First-principles data

Crystal, Symmetry, Case, Method, Remark, Result, experimental value
LiCu47Sn16, "Cm, #8", -, r2SCAN meta-GGA, -, B0 121 GPa, -
Ti5Al2C3 MAX phase, -, -, r2SCAN meta-GGA, -, mass density 4.16 g/cc; ΔE vs. competing phases 0 meV atom⁻¹; E_coh 6.19 eV per atom; N(EF) 0.31 per eV per atom, -
CuB2O4, "I-42d, #122", -, r2SCAN+U, the magnetic order is undecided, maximum atomic magnetic moment μ_max 0.73 μB; spontaneous magnetization 0.13 T; min(E_non-FM) − EFM -3 meV per magnetic atom, -
(100)-oriented CaBiO2Cl surface, "P2_1/m, #11", -, band alignment in G0W0 (on r2SCAN's bands), -, IP (G0W0) 7.76 eV; electron affinity χ of the lowest-energy surface from G_0W_0 2.43 eV, -
(12-31)-oriented Li3Ag3Sn surface, "P6_3/m, #176", -, r2SCAN+rVV10, -, surface energy 0.92 J m⁻², -
MgTi4N5, "Immm, #71", -, r2SCAN+rVV10, -, B0 273 GPa, -
Hf2Ni4Cu3, "C2/m, #12", -, r2SCAN meta-GGA, -, shear elastic modulus 69 GPa; Young's modulus 184 GPa, -
MgHg3S4, "I-42m, #121", -, HSE06 hybrid DFT, -, theoretical minimum direct energy gap 1.35 eV; theoretical fundamental gap including spin–orbit effects 1.34 eV, -
MgS, "F-43m, #216", -, r2SCAN+rVV10, -, magnetic moment 0.00 μB per atom, -
(103)-oriented tetragonal WSi2 surface, "I4/mmm, #139", -, r2SCAN+rVV10, -, surface energy 2.86 J m⁻², -
(01-1-2)-oriented LaY7Cr8Te8O48 surface, "P-1, #2", -, r2SCAN+U, may be polar, surface energy 1.32 J m⁻², -
Mg5Hf3, P-6m2, -, r2SCAN+rVV10, -, formation energy from the elements 0.03 eV per atom, -
Be2Ge2AsP3, "C2, #5", -, HSE06 hybrid DFT, -, valence band complexity factor Nv*K* from HSE06 1.3; smallest principal hole effective mass (HSE06) 0.23 m0; largest principal hole effective mass (HSE06) 0.83 m0; minimum vertical separation between the two highest valence bands near the VBM (HSE06) 0.04 eV; assured hole Fermi surface complexity factor (HSE06) 1.3; assured hole density-of-states effective mass (HSE06) 0.43 m0, -
La2Rh2In, "P4/mbm, #127", "neutral vacant lanthanum site, La-rich chemical potentials", r2SCAN meta-GGA, -, formation enthalpy 3.10 eV, -
Ni31Ga, "I4/mmm, #139", -, r2SCAN meta-GGA, -, maximum atomic magnetic moment μ_max 0.82 μB; spontaneous magnetization 0.75 T; absolute DOS spin polarization at EF 76 %; min(E_non-FM) − EFM 31 meV per magnetic atom, -
SrNbO4, P-1, (110) surface, r2SCAN+rVV10, -, electron affinity χ from a semilocal functional 2.53 eV; ionization energy (IE) calculated with a semilocal XC functional 6.03 eV, -
moganite (SiO2), -, -, r2SCAN+rVV10, -, volume per atom 12.1 A^3/atom, "volume = 12.67 Å³/atom (298 K, diffraction)"
(110)-oriented Ni2HfGe surface, "Fm-3m, #225", spin-restricted, r2SCAN meta-GGA, -, vacuum work function 4.00 eV, -
(001)-oriented Y2O2Te surface, "I4/mmm, #139", -, r2SCAN meta-GGA, -, E_vac − E_VBM 6.16 eV, -
K2Ca4USi4O16, "P-1, #2", -, r2SCAN meta-GGA, -, volume per atom 14.5 A^3/atom, "volume = 14.45 Å³/atom (296 K, diffraction)"
In4GeSb2Te, "I-42m, #121", -, r2SCAN meta-GGA, -, shear elastic modulus 21 GPa; Young's modulus 55 GPa, -
NiGe, P4/nmm, -, r2SCAN meta-GGA, -, formation energy from the elements -0.14 eV per atom, -
Rh4Zn3Al, "P4/mmm, #123", -, r2SCAN meta-GGA, -, magnetic moment 0.00 μB per atom, -
Bi3InTa4O16, P2, (211) surface, r2SCAN meta-GGA, perhaps lowered by a distortion, surface energy 0.86 J m⁻², -